Simulation summary

tetragonal GaSbSe₄ (P4̄2c, tetragonal) was studied in PET-OMat-S+D3(BJ) (machine-learned potential), where its atomic volume equals 31 Å^3/atom.

Within WC, orthorhombic manganese aluminum fluoride (MnAlF₅) (Immm, orthorhombic) is found to have an atomic volume of 12 Å^3/atom. Measurements on MnAlF5 (Cmcm) find a volume of 12.03 Å³/atom (diffraction).

Within DFT-PBEsol, rhombohedral AlBAs₂ (R3m, rhombohedral) (-2% strain applied along the [11̄00] axis) is found to have an atomic volume of 18 Å^3/atom.

Within PET-OMAD-S (machine-learned potential), orthorhombic intermetallic CuPt₃ (Pmmm, orthorhombic) is found to have an atomic volume of 14 Å^3/atom.